Calculated properties

crystal  space group  theory  result  expt.
rock-salt chromium(III) nitride  -  r²SCAN  max. atomic-sphere spin moment ms 2.33 μB  ordered moment = 2.4 μB (for Cr, in the orthorhombic phase below the Néel point, by neutron diffraction)
monoclinic Gd₄BCl₅  C2/m  r²SCAN+rVV10  max. atomic-sphere spin moment ms 7.08 μB  -
CaBi2FeO6  R3  r²SCAN+U  max. atomic-sphere spin moment ms 3.95 μB  -
hexagonal V₂Co₃Si  P6₃/mmc  r²SCAN  max. atomic-sphere spin moment ms 1.45 μB; energy difference E_non-AM − EAM between the most stable non-altermagnetic and altermagnetic orders -56 meV per magnetic atom  -
rhombohedral YFeF₆  R3̄  r²SCAN+U  max. atomic-sphere spin moment ms 4.12 μB  -
orthorhombic Gd₂SnS₅  Pbam  r²SCAN  max. atomic-sphere spin moment ms 6.98 μB; energy difference E_non-AM − EAM between the most stable non-altermagnetic and altermagnetic orders -3.8 meV per magnetic atom  -
GdNiC2  Amm2  r²SCAN  max. atomic-sphere spin moment ms 6.99 μB  -
tetragonal La₂CoNi₃Sb₄  P4̄m2  r²SCAN  max. atomic-sphere spin moment ms 1.60 μB  -
monoclinic RuBrCl₆  C2/c  r²SCAN+rVV10  max. atomic-sphere spin moment ms 1.57 μB; energy difference E_non-AM − EAM between the most stable non-altermagnetic and altermagnetic orders -9.6 meV per magnetic atom  -
Cs7Fe4F15  P21/c  r²SCAN+U  max. atomic-sphere spin moment ms 3.41 μB; energy difference E_non-AM − EAM between the most stable non-altermagnetic and altermagnetic orders -3.2 meV per magnetic atom  -
rhombohedral ZrCo₄Ga₃  R3̄m  r²SCAN  max. atomic-sphere spin moment ms 1.06 μB  -
monoclinic CsCoRuCl₆  C2  r²SCAN+U+rVV10  max. atomic-sphere spin moment ms 2.67 μB  -
Co2Mn3S8  C2/m  r²SCAN  max. atomic-sphere spin moment ms 4.25 μB  -
orthorhombic Sc₇Sb₂Te₂  Imm2  r²SCAN  max. atomic-sphere spin moment ms 0.43 μB  -
tetragonal Sc₆ZrIn  P4/mmm  r²SCAN  max. atomic-sphere spin moment ms 0.50 μB  -
monoclinic LiCmSiO₄  P2₁/c  r²SCAN  max. atomic-sphere spin moment ms 6.41 μB; energy difference E_non-AM − EAM between the most stable non-altermagnetic and altermagnetic orders -2.2 meV per magnetic atom  -
monoclinic Na₂Cu₂NpSe₄  C2/m  r²SCAN  max. atomic-sphere spin moment ms 3.12 μB  -
orthorhombic CsNiPdF₅  Imma  r²SCAN+U  max. atomic-sphere spin moment ms 1.74 μB; mean spin-splitting energy over the uppermost 1 eV of the occupied bands 0.015 eV; avg. spin splitting (CBM to CBM + 1 eV) 0.030 eV; energy difference E_non-AM − EAM between the most stable non-altermagnetic and altermagnetic orders 1.0 meV per magnetic atom  -
Sr2YCu4O8  Cmmm  r²SCAN  max. atomic-sphere spin moment ms 0.47 μB  -
Zr3TiMn8  P3m1  r²SCAN  max. atomic-sphere spin moment ms 3.35 μB  -
monoclinic FePtSe₄  C2/m  r²SCAN+rVV10  max. atomic-sphere spin moment ms 2.12 μB  -
cubic V₆PdAl  Pm3̄  r²SCAN  max. atomic-sphere spin moment ms 0.74 μB  -
monoclinic NaFeNbS₃  P2₁/m  r²SCAN  max. atomic-sphere spin moment ms 2.70 μB  -
orthorhombic CeRu₂CP  Cmcm  r²SCAN  max. atomic-sphere spin moment ms 0.66 μB  -